Calculated properties

Q: What does r2SCAN+D3(BJ) give for NbI5 [P-1]?
A: The a-axis lattice constant is 7.061 angstrom, the lattice parameter b is 7.653 angstrom, the c lattice constant is 10.39 angstrom, the calculated density is 5.167 g cm⁻³, the average nearest-neighbor distance ⟨dNN⟩ is 2.721 angstrom and the shortest Nb–neighbor distance in the first coordination shell is 2.649 angstrom.
As measured, NbI5 (P-1) has a = 7.591, b = 10.322, c = 6.977 Å (X-ray diffraction, on the paper's own axes). As measured, NbI5 (phase not stated) has a density of 5.32 g/cm³.

Q: What does rev-vdW-DF2 give for P4SeO7 [P-1] (at 4 GPa)?
A: The a-axis lattice constant is 6.241 angstrom, the lattice parameter b is 6.867 angstrom, the c lattice constant is 7.709 angstrom, the calculated density is 3.292 g cm⁻³, the average nearest-neighbor distance ⟨dNN⟩ is 1.624 angstrom and the shortest O–neighbor distance in the first coordination shell is 1.464 angstrom.

Q: What does r2SCAN give for ScAuTe2 [R-3m]?
A: The a-axis lattice constant is 4.220 angstrom, the c lattice constant is 20.55 angstrom, the calculated density is 7.811 g cm⁻³ and the average nearest-neighbor distance ⟨dNN⟩ is 2.973 angstrom.

Task: estimate the PBEsol result for HfMnCoPt [Pmmm].
Answer: a-axis lattice constant 3.660 angstrom, lattice parameter b 3.868 angstrom, c lattice constant 4.045 angstrom, calculated density 14.13 g cm⁻³, average nearest-neighbor distance ⟨dNN⟩ 2.662 angstrom and shortest Mn–neighbor distance in the first coordination shell 2.662 angstrom

Task: estimate the r2SCAN result for Ti5Co3 [P4/mmm] (at 6 GPa).
Answer: a-axis lattice constant 2.956 angstrom, c lattice constant 12.49 angstrom, calculated density 6.331 g cm⁻³, average nearest-neighbor distance ⟨dNN⟩ 2.560 angstrom, shortest Co–neighbor distance in the first coordination shell 2.548 angstrom and distance from cobalt to the furthest atom in its first coordination sphere 2.956 angstrom

Q: What does HSE06 give for Ba2Ag2ZnO2Se2 [I4/mmm]?
A: The a-axis lattice constant is 4.234 angstrom, the c lattice constant is 20.20 angstrom, the calculated density is 6.836 g cm⁻³ and the average nearest-neighbor distance ⟨dNN⟩ is 2.542 angstrom.

Q: What does r2SCAN give for Ti2GaC MAX phase [P63/mmc]?
A: The a-axis lattice constant is 3.071 angstrom, the c lattice constant is 13.36 angstrom, the calculated density is 5.401 g cm⁻³, the average nearest-neighbor distance ⟨dNN⟩ is 2.288 angstrom, the shortest Ga–neighbor distance in the first coordination shell is 2.822 angstrom and the distance from gallium to the furthest atom in its first coordination sphere is 3.071 angstrom.
Experimentally, it has a = 3.07, c = 13.52 Å (MAX phase).

Q: What does r2SCAN give for CrB2 [R-3m] (under biaxial strain of -1.2% in the (10-10) plane)?
A: The a-axis lattice constant is 2.909 angstrom, the c lattice constant is 18.88 angstrom, the calculated density is 5.347 g cm⁻³, the average nearest-neighbor distance ⟨dNN⟩ is 1.842 angstrom, the shortest Cr–neighbor distance in the first coordination shell is 2.068 angstrom and the distance from chromium to the furthest atom in its first coordination sphere is 2.208 angstrom.
In the lab, unstrained CrB2 (P6/mmm) shows a density of 5.22 g/cm³ (pycnometry).